Simulation summary

compound, space group, case, functional, remark, result, observed
potassium calcium bismuth arsenide (K4Ca4Bi3As), No. 107, -, DFT-PBEsol, doubtful, mean electronic relative permittivity 6.874; long-wavelength refractive index (mean over directions) 2.622, -
ordered Cs0.5Rb0.5AgTe, No. 164, in the unit cell of CsKAg2Te2, DFT-PBEsol, doubtful, mean electronic relative permittivity 9.448; long-wavelength refractive index (mean over directions) 3.074, -
Mg3HgTe4, P-43m, -, DFT-PBEsol, doubtful, mean electronic relative permittivity 7.206; long-wavelength refractive index (mean over directions) 2.684, -
barium tin sulfide (Ba3SnS4), No. 25, pressurized to 4 GPa, DFT-PBEsol, doubtful, mean electronic relative permittivity 7.883; long-wavelength refractive index (mean over directions) 2.808, -
ordered MgGe0.5Si0.5As2, No. 82, in the unit cell of Mg2SnSiAs4, DFT-PBEsol, doubtful, mean electronic relative permittivity 11.92; long-wavelength refractive index (mean over directions) 3.453, -
Ga2SSe2, No. 109, -, DFT-PBEsol, -, mean electronic relative permittivity 5.811; long-wavelength refractive index (mean over directions) 2.411; birefringence (extraordinary less ordinary index) -0.075, -
Tl2PbBr2I2, C2/m, -, DFT-PBEsol, -, mean electronic relative permittivity 6.167; long-wavelength refractive index (mean over directions) 2.483, -
SnSe, I4/m, -, DFT-PBEsol, doubtful, mean electronic relative permittivity 11.27; long-wavelength refractive index (mean over directions) 3.357, "SnSe (Pnma): electronic permittivity 18 (single crystal, along b, 295 K, far-infrared reflectance), refractive index 3.595 (extrapolated to infinite wavelength)"
AuBrClINa4, No. 10, -, DFT-PBEsol, -, mean electronic relative permittivity 3.784; long-wavelength refractive index (mean over directions) 1.945, -
CuAlCl4, C2, -, HLE16, -, mean electronic relative permittivity 2.400; long-wavelength refractive index (mean over directions) 1.549, -
BrCdCl2Cs, No. 123, -, DFT-PBEsol, doubtful, mean electronic relative permittivity 3.823; long-wavelength refractive index (mean over directions) 1.955; birefringence (extraordinary less ordinary index) 0.062, -
AcClSe, No. 216, -, EV93, -, mean electronic relative permittivity 4.592; long-wavelength refractive index (mean over directions) 2.143; birefringence (extraordinary less ordinary index) 0.000, -
rubidium potassium mercury telluride (RbKHgTe), No. 119, -, DFT-r2SCAN, -, mean electronic relative permittivity 5.692; long-wavelength refractive index (mean over directions) 2.386; birefringence (extraordinary less ordinary index) 0.000, -
Al4As3Sb, R3m, -, DFT-PBEsol, doubtful, mean electronic relative permittivity 10.28; long-wavelength refractive index (mean over directions) 3.207, -
tin chloride (SnCl2), No. 11, -, DFT-r2SCAN, -, mean electronic relative permittivity 3.896; long-wavelength refractive index (mean over directions) 1.974, -
indium gallium scandium phosphide (InGaScP3), No. 186, -, DFT-PBEsol, doubtful, mean electronic relative permittivity 10.49; long-wavelength refractive index (mean over directions) 3.240, -
CsAuTeSe2, C2/c, -, DFT-PBEsol, doubtful, mean electronic relative permittivity 9.818; long-wavelength refractive index (mean over directions) 3.133, -
Cs4CuKO2Se, No. 123, -, DFT (LDA), doubtful, mean electronic relative permittivity 3.698; long-wavelength refractive index (mean over directions) 1.923, -
MgCdSe2, P-4m2, +0.75% biaxial strain in the (100) plane, r2SCAN+D4, -, mean electronic relative permittivity 5.208; long-wavelength refractive index (mean over directions) 2.282, -
ordered CdSn0.5Si0.5P2, No. 82, -, DFT-PBEsol, doubtful, mean electronic relative permittivity 11.87; long-wavelength refractive index (mean over directions) 3.445, -
ordered Mg0.25Cd0.75S0.25Se0.75, No. 160, -, DFT-PBEsol, doubtful, mean electronic relative permittivity 6.614; long-wavelength refractive index (mean over directions) 2.572, -
ordered Sn0.5Si0.5O2, No. 1, -, DFT-PBEsol, -, mean electronic relative permittivity 2.519; long-wavelength refractive index (mean over directions) 1.587, -
cesium potassium silver antimonide (CsKAgSb), No. 11, -, HLE16, -, mean electronic relative permittivity 5.327; long-wavelength refractive index (mean over directions) 2.308, -
potassium gold chloride (KAuCl2), No. 12, -, AM05, -, mean electronic relative permittivity 2.399; long-wavelength refractive index (mean over directions) 1.549, -